Calculated properties

SevenNet-l3i5 (machine-learned potential) predicts that niobium iron antimonide half-Heusler has a longitudinal speed of sound in a polycrystal of 5.529 km/s, a transverse speed of sound in a polycrystal of 2.751 km/s and an elastic Debye temperature of 352.5 K. Measurements on it find a Debye temperature of 375 K (polycrystal, calorimetric, C/T vs T² fit below 11 K).
LDA predicts that hexagonal TaSTe [P-6m2, no. 187] has a formation energy of -0.76 eV/atom.
HSE06@PBE predicts that trigonal WMoS2Te2 [P3m1, no. 156] ([1-100] axis strained uniaxially by +0.8%) has a calculated smallest direct gap of 1.829 eV.
PET-OMat-S (machine-learned potential) predicts that tetragonal Mo3Re [P4/mmm, no. 123] has a volume of 15.6 Å³/atom.
PW91 predicts that orthorhombic GeTi3O8 [Pmmm, no. 47] has an electron effective mass of 0.53 m_e.
HSE06@PBE gives orthorhombic Sn3SiO8 [Immm, no. 71] (under biaxial strain of +0.75% in the (001) plane) a calculated smallest direct gap of 3.120 eV.
PBE gives K2ClBr [P4/mmm] (at 3 GPa) (remark: without LO-TO splitting) a highest zone-center phonon of 176 cm-1.
r2SCAN predicts that monoclinic LaYSc2O6 [Cm, no. 8] ([100] axis strained uniaxially by +1.5%) has a lattice constant a of 13.67 Å, a lattice constant b of 3.490 Å, a lattice constant c of 6.378 Å, a density of 5.112 g/cm³, a mean distance to the nearest neighbour of 2.106 Å and a shortest distance from Y to its first shell of neighbours of 2.222 Å.
HSE06@PBE gives cubic yttrium(III) oxide (-3% biaxial strain parallel to (001), zero out-of-plane strain) a calculated smallest direct gap of 6.055 eV. In experiments on unstrained Y2O3 (cubic, Ia-3), the band gap is 5.6 eV.
LDA gives rhombohedral PbSi4C3Ge2 [R3m, no. 160] (at p = 6 GPa) a volume of 14.0 Å³/atom.
PBE predicts that Pb2AlNbO6 [P4/mmm] has a volume of 12.5 Å³/atom.
PBEsol gives tetragonal HfZr3O8 [P-42m, no. 111] a volume of 11.0 Å³/atom.
r2SCAN+D3(BJ)-ATM gives tetragonal carbon dioxide [P42/mnm, no. 136] a volume of 9.0 Å³/atom. In experiments on CO2 (Pa-3), the volume is 14.82 Å³/atom (150 K, diffraction).
PBE predicts that alumotantite (aluminum orthotantalate) has a hole mass (harmonic mean over directions) of 1.471 m_e.
PBEsol gives monoclinic Fe2GaP [P21, no. 4] (under biaxial strain of +4.5% in the (001) plane) a volume of 12.0 Å³/atom.
LDA predicts that rhombohedral Na2CdSe2O6 [R-3m, no. 166] (remark: doubtful: the cell is unstable against strain in DFT) has an elastic constant C11 of 62.76 GPa, an elastic constant C12 of 103.2 GPa, an elastic constant C13 of 28.65 GPa, an elastic constant C33 of 74.13 GPa and an elastic constant C44 of -99.33 GPa.